Task: estimate the DFT-PBE result for NbTiB$_2$ (P4/mmm).
Answer: bulk modulus K 205 GPa

Task: estimate the PET-OMAD-S+D3(BJ) (machine-learned potential) result for Ga$_2$ScYN$_4$ (R$\bar{3}$m).
Answer: bulk modulus K 206 GPa

Q: What does PBEsol+D3(BJ) give for MgCu2-type Al$_2$Sr (Fd$\bar{3}$m)?
A: The bulk modulus K is 57 GPa.

Task: estimate the PET-OMat-S (machine-learned potential) result for TiMo2Ni9 (R3m).
Answer: bulk modulus K 209 GPa

Q: What does PET-OMat-S (machine-learned potential) give for Co3GaSnS2 (R-3m)?
A: The bulk modulus K is 108 GPa.

Task: estimate the PET-OMat-S (machine-learned potential) result for VZrTiSi$_6$ (P2).
Answer: bulk modulus K 142 GPa

Task: estimate the PET-OMat-S (machine-learned potential) result for Y2InAlN4 (P3m1).
Answer: bulk modulus K 117 GPa

Task: estimate the MACE-MPA-0+D3(BJ) (machine-learned potential) result for LuYO3 (P3m1).
Answer: bulk modulus K 162 GPa

Q: What does DFT-PBEsol give for TaK$_2$SbO$_6$ (P4/mmm)?
A: The bulk modulus K is 183 GPa.

Q: What does PET-OMAD-S (machine-learned potential) give for SiAl7 (P4/mmm)?
A: The bulk modulus K is 78 GPa.

Task: estimate the PET-OMat-S (machine-learned potential) result for BAl$_2$As$_2$Sb (P3m1).
Answer: bulk modulus K 66 GPa

Q: What does DFT-PBEsol give for Pb4SnTe5 (I4/mmm)?
A: The bulk modulus K is 43 GPa.

Task: estimate the DFT (r2SCAN) result for CeB6 (Pm-3m).
Answer: bulk modulus K 177 GPa
When it is measured, the bulk modulus is 166 GPa (CaB6 type).

Q: What does PET-OMat-S (machine-learned potential) give for Ni$_3$PtMo$_4$ (P4/mmm)?
A: The bulk modulus K is 227 GPa.

Q: What does PET-OMat-S (machine-learned potential) give for Ni$_2$PtCo (R$\bar{3}$m)?
A: The bulk modulus K is 211 GPa.

Q: What does MACE-MPA-0+D3(BJ) (machine-learned potential) give for Hf$_2$ScKO$_6$ (Amm2)?
A: The bulk modulus K is 141 GPa.

Task: estimate the BLYP result for SnMgN$_2$ (R3m).
Answer: bulk modulus K 96 GPa

Q: What does SevenNet-l3i5 (machine-learned potential) give for NbSi$_2$C$_3$ (Imm2)?
A: The bulk modulus K is 179 GPa.

Task: estimate the SevenNet-l3i5 (machine-learned potential) result for NbCoSc$_2$O$_6$ (C2/m).
Answer: bulk modulus K 89 GPa

Task: estimate the DFT-PBE result for CTiO4 (F-43m).
Answer: bulk modulus K 132 GPa

Q: What does DFT-PBE give for ceria (CeO$_2$) (Fm$\bar{3}$m)?
A: The bulk modulus K is 172 GPa.
When CeO2 (Fm-3m) is measured, the bulk modulus is 230 GPa (fluorite, pressure derivative 4, diamond anvil cell compression).

Task: estimate the PET-OMAD-S (machine-learned potential) result for NbN (Fm-3m) (on the lattice of ZrN).
Answer: bulk modulus K 184 GPa
Experiment gives unstrained NbN (Fm-3m) a bulk modulus of 348 GPa.

Task: estimate the PET-MAD-S 1.6+D3(BJ) (machine-learned potential) result for zinc blende ZnO.
Answer: bulk modulus K 150 GPa
As measured, ZnO (wurtzite, P63mc) has a bulk modulus of 139 GPa (low-temperature limit).

Q: What does SevenNet-l3i5 (machine-learned potential) give for TiMoCo4 (P-6m2)?
A: The bulk modulus K is 208 GPa.